{"compound": "Ba2MgS2Br2", "space_group": "Fmmm", "method": "HSE06", "volume per atom [Å^3/atom]": 29}
{"compound": "Au7Cd2Ga2", "space_group": "C2/m, No. 12", "method": "SevenNet-0 (machine-learned potential)", "volume per atom [Å^3/atom]": 19}
{"compound": "CoNi3Si4", "space_group": "Pmc21", "method": "r2SCAN", "volume per atom [Å^3/atom]": 12}
{"compound": "Sc2GeO5", "space_group": "C2/c, No. 15", "method": "r2SCAN", "volume per atom [Å^3/atom]": 13, "lab value": "volume 12.69 Å³/atom (diffraction)"}
{"compound": "half-Heusler MgCuSb", "space_group": "F-43m", "method": "r2SCAN", "volume per atom [Å^3/atom]": 20, "lab value": "volume 19.55 Å³/atom (diffraction)"}
{"compound": "CsRbHgTe", "space_group": "P4222, No. 93", "method": "r2SCAN", "volume per atom [Å^3/atom]": 43}
{"compound": "TlPtAsO6", "space_group": "P312, No. 149", "method": "HSE06", "volume per atom [Å^3/atom]": 12}
{"compound": "HgZn3S2Se2", "space_group": "Pmm2, No. 25", "method": "PET-OMat-S (machine-learned potential)", "volume per atom [Å^3/atom]": 23}
{"compound": "Sb2SeTe2", "space_group": "P2/m, No. 10", "method": "r2SCAN+D3(BJ)", "volume per atom [Å^3/atom]": 31, "lab value": "Sb2SeTe2 (R-3m): volume 30.32 Å³/atom (302 K, diffraction)"}
{"compound": "HfCoZn", "space_group": "P21/m, No. 11", "method": "PET-OMat-S (machine-learned potential)", "volume per atom [Å^3/atom]": 15}
{"compound": "Y4CS2", "space_group": "Cmmm, No. 65", "method": "PET-OMAD-S (machine-learned potential)", "volume per atom [Å^3/atom]": 22}
{"compound": "BiAlTe3", "space_group": "P21/m, No. 11", "method": "HSE06", "volume per atom [Å^3/atom]": 38}
{"compound": "InSbS4", "space_group": "P2/m, No. 10", "method": "r2SCAN+rVV10", "volume per atom [Å^3/atom]": 23}
{"compound": "Ti2CoGa", "space_group": "P4/mmm, No. 123", "method": "r2SCAN", "volume per atom [Å^3/atom]": 14}
{"compound": "ZrTeSe", "space_group": "Cm, No. 8", "method": "HSE06", "volume per atom [Å^3/atom]": 24}
{"compound": "CsRbY2Se4", "space_group": "P-6m2", "method": "PBEsol", "volume per atom [Å^3/atom]": 30}
{"compound": "TaW5Au2", "space_group": "P-4m2, No. 115", "method": "EAM (force field)", "volume per atom [Å^3/atom]": 17}
{"compound": "Zr4Zn2In5", "space_group": "P2/m, No. 10", "method": "r2SCAN", "volume per atom [Å^3/atom]": 21}
{"compound": "La2TiZnBi2O2", "space_group": "P-4m2", "method": "PBEsol", "volume per atom [Å^3/atom]": 22}
{"compound": "TlAlPo2", "space_group": "I4/mcm, No. 140", "method": "PBEsol", "volume per atom [Å^3/atom]": 32}
{"compound": "Fe2SiGe", "space_group": "P4/mmm, No. 123", "method": "r2SCAN", "volume per atom [Å^3/atom]": 11}
{"compound": "monoclinic Cu2SiS3", "method": "PBEsol", "volume per atom [Å^3/atom]": 17}
{"compound": "CuAg5As2S8", "space_group": "C2", "method": "PBEsol", "volume per atom [Å^3/atom]": 21}
{"compound": "Ba2RuAlO6", "space_group": "Fm-3m, No. 225", "method": "r2SCAN", "remark": "not the ground state", "volume per atom [Å^3/atom]": 12}
{"compound": "BaSr3S2H4", "space_group": "Cm, No. 8", "method": "r2SCAN", "volume per atom [Å^3/atom]": 22}
{"compound": "Ti4C2AsP", "space_group": "P-6m2, No. 187", "method": "r2SCAN", "volume per atom [Å^3/atom]": 13}
{"compound": "InGa2AlN2P2", "space_group": "P1, No. 1", "method": "PBEsol", "remark": "doubtful: it relaxed to a cell whose proportions differ from the given one's by over 8%", "volume per atom [Å^3/atom]": 16}
{"compound": "cryolite-type sodium hexafluoroscandate", "method": "r2SCAN+D3(BJ)", "volume per atom [Å^3/atom]": 13, "lab value": "volume 13.20 Å³/atom (diffraction)"}
{"compound": "InBiS2", "space_group": "P21/m", "method": "PET-OMAD-S (machine-learned potential)", "volume per atom [Å^3/atom]": 26}
{"compound": "Li2NiCu9", "space_group": "P-3m1, No. 164", "method": "AM05", "volume per atom [Å^3/atom]": 11}
{"compound": "MnAu2Ag", "space_group": "I-4m2", "method": "PBEsol", "volume per atom [Å^3/atom]": 16}
{"compound": "BeAg2SiTeSe3", "space_group": "P1", "method": "PBEsol", "volume per atom [Å^3/atom]": 23}